| Compound | Symmetry | Case | Method | Remark | Result | measured |
|---|---|---|---|---|---|---|
| cubic SnTiO3 | Pm-3m | relaxed from Pmmm | r²SCAN | doubtful: it includes the strain energy of another functional's geometry | energy of formation -2.33 eV/atom | - |
| Cs2Sr2STe2 | C2/m | - | CAM-B3LYP | - | calculated smallest direct gap 5.912 eV | - |
| MnS6F2 | C2/m | -1.2% (010) biaxial strain | rev-vdW-DF2 | - | volume 18.3 Å³/atom | - |
| AuAg2Sn4 | C2/m | +3% biaxial strain in the (001) plane | HSE06 | - | density of states within about 0.2 eV of the Fermi level 0.340 states/eV per atom | - |
| Sc3AlGaN5 | Imm2 | - | GGA-PBEsol | - | energy of formation -1.47 eV/atom | - |
| wurtzite ZnTe | - | -3% (11-20) biaxial strain | GGA-PBEsol | - | volume 26.8 Å³/atom | unstrained ZnTe (P63mc): volume = 27.59 Å³/atom (diffraction) |
| Pt2Cu3Au3 | P2/m | ordered P2/m structure with 53% unlike-atom pairs | GGA-PBEsol | doubtful: two programs disagree under PBEsol | refractive index at 193 nm 1.433 | - |
| Cd4HfGeO8 | C2/m | - | HLE16 | - | mean electron mass 0.34 m_e | - |
| Li2PbI4 | Imma | - | GGA-PBEsol | - | hole mass (harmonic mean over directions) 0.117 m_e; shear modulus (Hill average) 9.57 GPa; Young's modulus (Hill average) 24.94 GPa; Poisson's ratio (Hill average) 0.303; longitudinal speed of sound in a polycrystal 2.600 km/s | - |
| RbKC2O2 | Cmcm | -1.5% [010] uniaxial strain | CHGNet 0.3.0 (machine-learned potential) | - | energy relative to the unstrained cell 1.043 meV/atom; uniaxial stress, positive in tension -1.260 GPa | - |
| AlMo5 | Cmmm | -1.5% (010) biaxial strain | EAM (force field) | - | volume 15.7 Å³/atom | - |
| K2Na2PoSe | P4/nmm | - | r²SCAN | - | hole mass (harmonic mean over directions) 0.698 m_e | - |